DFT results

According to r2SCAN meta-GGA, LaLuSi2O7 [C2, monoclinic] (in the YLuSi2O7 lattice) (remark: without LO-TO splitting) has an ω_max(Γ) of 1038 1/cm. According to r2SCAN meta-GGA, NaAgCdGeO4 [I-4, tetragonal] (remark: without LO-TO splitting) has an ω_max(Γ) of 732 1/cm. According to PET-MAD-S 1.6 (machine-learned potential), silver cadmium indium selenide (AgCd2InSe4) [I-42m, tetragonal] (remark: without LO-TO splitting) has an ω_max(Γ) of 198 1/cm. According to rev-vdW-DF2, TiPtS2Se2 [P-3m1, trigonal] (under an applied pressure of 6 GPa) (remark: without LO-TO splitting) has an ω_max(Γ) of 362 1/cm. According to r2SCAN meta-GGA, HgZn3Se3Te [P3m1, trigonal] (remark: without LO-TO splitting) has an ω_max(Γ) of 226 1/cm. At the DFT (PBEsol) level, barium ruthenium rhodium phosphide (BaRuRhP2) [I-4m2, tetragonal] (remark: without LO-TO splitting) shows an ω_max(Γ) of 401 1/cm. According to DFT (PBEsol), Au2ZnSiS4 [Pmn21] (remark: without LO-TO splitting) has an ω_max(Γ) of 513 1/cm. According to HSE06 hybrid DFT, Si5CGe4 [I-4m2] (remark: without LO-TO splitting) has an ω_max(Γ) of 579 1/cm. At the r2SCAN meta-GGA level, NiP2 [Pnnm] (remark: without LO-TO splitting) shows an ω_max(Γ) of 476 1/cm. According to vdW-DF2, KHBr2 [R-3m, rhombohedral] (remark: doubtful: it relaxed to a cell whose proportions differ from the given one's by over 8%; without LO-TO splitting) has an ω_max(Γ) of 754 1/cm. At the DFT (PBEsol) level, InGa4PAs4 [R3m, rhombohedral] ((0001)-plane biaxial strain: +1.5%) (remark: without LO-TO splitting) shows an ω_max(Γ) of 348 1/cm. At the DFT (PBEsol) level, HfIrAg2 [P4/mmm] (remark: without LO-TO splitting) shows an ω_max(Γ) of 202 1/cm. At the DFT (PBEsol) level, magnesium tin sulfide (Mg3SnS4) [P4/mmm, tetragonal] (shear strain of +3.6% between the [100] and [001] directions) (remark: without LO-TO splitting) shows an ω_max(Γ) of 304 1/cm. At the PET-OMat-S (machine-learned potential) level, indium silver arsenide (InAgAs2) [P2/m, monoclinic] (remark: without LO-TO splitting) shows an ω_max(Γ) of 219 1/cm. At the EAM (force field) level, L12 TiNi3 (remark: without LO-TO splitting) shows an ω_max(Γ) of 339 1/cm. According to MACE-MPA-0 (machine-learned potential), copper cadmium aluminum sulfide (CuCdAlS3) [Cm, monoclinic] ((001)-plane biaxial strain: +2%) (remark: without LO-TO splitting) has an ω_max(Γ) of 428 1/cm. At the DFT (PBEsol) level, strontium aluminum niobium oxide (Sr2AlNbO6) [I4/m, tetragonal] (remark: without LO-TO splitting) shows an ω_max(Γ) of 836 1/cm. At the PBEsol+D4 level, Na6OTe2 [P-3m1, trigonal] (remark: without LO-TO splitting) shows an ω_max(Γ) of 370 1/cm. According to MACE-MPA-0 (machine-learned potential), nickel gold silicide (NiAu2Si) [I4/mmm, tetragonal] (remark: without LO-TO splitting) has an ω_max(Γ) of 181 1/cm. At the DFT (PBEsol) level, ZrTa3Al2C2 [P3m1] (remark: without LO-TO splitting) shows an ω_max(Γ) of 669 1/cm. At the DFT (PBEsol) level, the Mo-Rh-Al compound MoRh2Al [I4/mmm, tetragonal] (remark: without LO-TO splitting) shows an ω_max(Γ) of 322 1/cm. According to r2SCAN meta-GGA, In3AlN3As [Cm, monoclinic] (remark: without LO-TO splitting) has an ω_max(Γ) of 649 1/cm. At the r2SCAN meta-GGA level, KHg2AlS4 [I222] (remark: without LO-TO splitting) shows an ω_max(Γ) of 433 1/cm. At the MACE-MPA-0 (machine-learned potential) level, cobalt silicide (CoSi) [Pnma, orthorhombic] (remark: without LO-TO splitting) shows an ω_max(Γ) of 377 1/cm. In the lab, CoSi (P213) shows a highest zone-centre phonon of 420 cm⁻¹ (single crystal, infrared reflectivity). At the EAM (force field) level, the Ti-Mg compound Ti3Mg2 [R-3m, rhombohedral] (remark: without LO-TO splitting) shows an ω_max(Γ) of 319 1/cm. According to r2SCAN+D3(BJ)-ATM, YGaAl2N4 [Pmm2] (+3.6% uniaxial strain along [010], other dimensions held) (remark: without LO-TO splitting) has an ω_max(Γ) of 701 1/cm. According to DFT-LDA, Ti3GaB [Pm-3m] (remark: without LO-TO splitting) has an ω_max(Γ) of 747 1/cm. At the DFT-LDA level, B2 CoAl (remark: without LO-TO splitting) shows an ω_max(Γ) of 346 1/cm. According to HSE06 hybrid DFT, the Sc-Sn compound Sc3Sn [P63/mmc, hexagonal] (remark: without LO-TO splitting) has an ω_max(Γ) of 260 1/cm. At the DFT (PBEsol) level, barium lanthanum iron oxide (BaLaFeO4) [I4mm, tetragonal] (remark: doubtful; without LO-TO splitting) shows an ω_max(Γ) of 613 1/cm. According to DFT (PBEsol), the Ti-Mn-Rh-Sn compound TiMnRhSn [F-43m, cubic] (remark: without LO-TO splitting) has an ω_max(Γ) of 243 1/cm. According to HSE06 hybrid DFT, barium strontium calcium selenide (BaSr2CaSe4) [P2/m, monoclinic] (under uniaxial strain of -1% in the [100] direction) (remark: without LO-TO splitting) has an ω_max(Γ) of 187 1/cm.